DFT (PBE) run on SnCs2I6 [Fm-3m] finished: cell volume per atom = 48.5 Å³ per atom [experimental value: volume 43.67 Å³/atom (293 K, diffraction)]